Simulation summary

In2ZnO4 (space group Imma) (on the lattice of ZnGa2O4) was studied in HSE06 hybrid DFT, where its calculated band gap Eg equals 2.85 eV. Within mBJ, TiSiC2 (space group P-4m2) (+2% uniaxial strain along [001]) is found to have a calculated band gap Eg of 0.86 eV. AuPd2Hf (space group I4/mmm) was studied in HISS, where its calculated band gap Eg equals 0.00 eV. Heusler TiCo2Mn was studied in PBEsol+DMFT, where its calculated band gap Eg equals 0.00 eV. Within HSE06 hybrid DFT, CuAuBa2 (space group Amm2) is found to have a calculated band gap Eg of 0.00 eV. Within HSE06 hybrid DFT, Cu4W (space group I4/m) is found to have a calculated band gap Eg of 0.00 eV. Within DFT (PBEsol), AuScO2 (space group P6_3/mmc) (+0.5% biaxial strain in the (0001) plane) is found to have a calculated band gap Eg of 1.91 eV. Within WC, LaZnAl (space group Imm2) is found to have a calculated band gap Eg of 0.00 eV. Within HSE06 hybrid DFT, CsMgRbF4 (space group I4mm) (on the lattice of RbMgTlF4) is found to have a calculated band gap Eg of 8.59 eV. Ta2O5 (space group Cmmm) (started as P2/m) was studied in r2SCAN0, where its calculated band gap Eg equals 4.69 eV. As measured, Ta2O5 (Amm2) has a band gap of 4.0 eV (powder, diffuse reflectance). AgCuSc2Se4 (space group Cm) was studied in HSE06 hybrid DFT, where its calculated band gap Eg equals 1.86 eV. BiCaO2Cl (space group Cmcm) (on the lattice of PbBiO2Cl) was studied in r2SCAN+rVV10, where its calculated band gap Eg equals 3.87 eV. Within HSE06 hybrid DFT, Ga3BP4 (space group R3m) (+1% uniaxial strain along [0001]) is found to have a calculated band gap Eg of 1.61 eV. Within rVV10, MoWSe2Te2 (space group P3m1) is found to have a calculated band gap Eg of 0.49 eV. wurtzite GaP (space group P6_3mc) (at 2 GPa) was studied in HSE06 hybrid DFT, where its calculated band gap Eg equals 2.21 eV. Measurements on GaP (P63mc) find a band gap of 2.19 eV (nanostructure, film, 10 K, photoluminescence excitation). Within HSE06 hybrid DFT, hexagonal diamond (C) is found to have a calculated band gap Eg of 4.40 eV. In the lab, C (diamond, Fd-3m) shows a band gap of 5.4 eV (300 K). 2H delafossite AlCuO2 (-3% uniaxial strain along [1-100]) was studied in r2SCAN meta-GGA, where its calculated band gap Eg equals 2.22 eV. Within DD-r2SCANH, MgZn5S4Te2 (space group Cm) (on the lattice of CdZn5S4Te2) is found to have a calculated band gap Eg of 2.41 eV. AuAgSr2O4 (space group C2/m) was studied in AM05, where its calculated band gap Eg equals 0.73 eV. Within SCAN, AlPt3 (space group P-6m2) is found to have a calculated band gap Eg of 0.00 eV. Within DFT (PBEsol), HfCaF6 (space group C2/m) is found to have a calculated band gap Eg of 7.54 eV. Within r2SCAN meta-GGA, GaPdHfLi (space group F-43m) is found to have a calculated band gap Eg of 0.97 eV. Within DFT (PBEsol), HfGeO4 (space group Cmmm) is found to have a calculated band gap Eg of 1.58 eV. Zn3MgS4 (space group P3m1) was studied in evGW0@r2SCAN, where its calculated band gap Eg equals 4.04 eV. In the lab, Zn0.75Mg0.25S (alloy, P63mc) shows a band gap of 3.95 eV (film, 300 K, optical transmission).